We ran r2SCAN meta-GGA on MoTa2Ti(100) surface [F-43m] and found that its surface energy per unit area is 2.55 J/m^2. As measured, O4Sn2Ti (P42/mbc) has a band gap of 1.5 eV (powder, surface photovoltage spectroscopy). We ran RPBE on O4Sn2Ti [P42/mbc] (compare: mixture) and found that its RPBE band gap is 1.27 eV. When CrLiO4Rb(11-20) surface [P31c] (without spin polarization) is calculated with r2SCAN meta-GGA, the surface energy per unit area is 0.37 J/m^2. When the (110) surface of NaCaMgFeSi4O12 [C2] is calculated with r2SCAN+U, the surface energy per unit area is 0.99 J/m^2. When MgV4W5 [P4/mmm] is calculated with r2SCAN meta-GGA, the modulus of elasticity in shear is 46 GPa and the E is 127 GPa. When Al6LaRh [P4/mmm] is calculated with r2SCAN meta-GGA, the magnetic moment per atom is 0.00 μB/atom. When CuMg2Zr [P4/nmm] is calculated with r2SCAN meta-GGA, the volume is 19.6 Å³ per atom. We ran PBEsol+DMFT at 600 K with a fixed double counting, paramagnetic on A-site-ordered perovskite Cu3Fe4NdO12 (double counting: fixed, kelvin: 600) (remark: 4f levels left out; 4f moments left out) and found that its DMFT bandgap E_g in the PM phase is 0.0 eV, its maximum single-axis long-lived local moment of the paramagnetic phase from DMFT is 3.35 μB and its maximum DMFT instantaneous local moment √⟨m_z²⟩ is 3.55 μB. We ran the Bethe-Salpeter equation for an X-ray absorption spectrum (on r2SCAN's bands) on body-centered cubic sulfur hexafluoride and found that its F K-edge XANES first-peak cross section (BSE) is 2.91 Mb. In experiments on AlTaO4 (C2/m), the thermal conductivity is 3.9 W/(m K) (polycrystal, 94.5% dense, 298 K, laser flash with DSC heat capacity). When aluminum tantalate [C2/m] (temperature: 300) is calculated with HSE06 hybrid DFT, the BTE-predicted c-direction phonon thermal conductivity κ_ph at 300 K in HSE06 is 14.91 W/m-K. When stannite-type copper zinc germanium sulfide is calculated with Boltzmann equation in r2SCAN+rVV10, the coherence fraction κ_C/(κ_P + κ_C) at 300 K in vdW-corrected r2SCAN is 1.41 %, the κ_L,max/κ_L,min at 300 K (r2SCAN, BTE) is 1.15, the lattice thermal conductivity along the least conductive direction at 300 K (BTE, r2SCAN) is 9.32 W/m-K, the r2SCAN+vdW average phonon linewidth-to-frequency ratio at 300 K is 2.0 % and the lattice thermal conductivity (κ_xx + κ_yy + κ_zz)/3 at 300 K (r2SCAN, BTE) is 10.28 W/m-K. In experiments on B4MoY (Pbam), the volume is 10.51 Å³/atom (diffraction). When B4MoY [Pbam] is calculated with HSE06 hybrid DFT, the volume is 10.5 Å³ per atom. When GeTa(210) surface [P213] is calculated with DFT (PBEsol), the E_vac − E_F is 4.57 eV. When InTe3Y [R3m] is calculated with r2SCAN+rVV10, the electron density-of-states effective mass is 1.00 m0, the hole DOS mass is 1.53 m0, the minimum energy separation to the next conduction band for states near the CBM is 1.21 eV, the minimum directional electron effective mass is 0.39 m0, the electron effective mass in the heaviest direction is 0.41 m0 and the abs(E_c↑ − E_c↓) is 0.00 eV. Experimentally, MnO (Fm-3m) has a volume of 10.98 Å³/atom (diffraction). We ran r2SCAN+U on rock-salt manganese(II) oxide [Fm-3m] and found that its volume is 10.9 Å³ per atom. We ran r2SCAN meta-GGA on Bi2O4Pd(112) surface [P4/ncc] and found that its surface energy per unit area is 0.62 J/m^2. We ran r2SCAN+U, with HSE06's ε∞ on hübnerite (manganese tungstate) and found that its maximum zone-center phonon frequency with LO-TO splitting is 887 cm^-1 and its birefringence in the static limit is 0.803. We ran DFT (PBEsol) on Sc2Rh3Ge5 [C2/c] and found that its hardening of the highest Raman-active phonon for 1% linear compression is 18.0 cm^-1. We ran isotropic Eliashberg theory in PBEsol on N5Ta4 [I4/m] and found that its superconducting critical temperature T_c from the isotropic Eliashberg equations is 5.1 K. We ran r2SCAN meta-GGA on the (112) surface of NaAgGa6 [P4/mmm] and found that its E_vac − E_F is 4.15 eV. We ran r2SCAN meta-GGA on FeSi-type rhenium monosilicide(110) surface and found that its surface energy per unit area is 2.45 J/m^2. When C6Ta5Zr [C2/m] is calculated with isotropic Eliashberg theory in r2SCAN, the superconducting critical temperature T_c from the isotropic Eliashberg equations is 8.5 K. When ordered Ta0.75Nb0.25C [Cmmm] is calculated with r2SCAN meta-GGA, the density is 12.72 g/cm³, the decomposition energy ΔE_d (compound minus competing phases) is 8 meV/atom and the Fermi-level density of states is 0.31 per eV per atom. When Al8LaMn4(110) surface [I4/mmm] is calculated with r2SCAN meta-GGA, the surface energy per unit area is 1.53 J/m^2.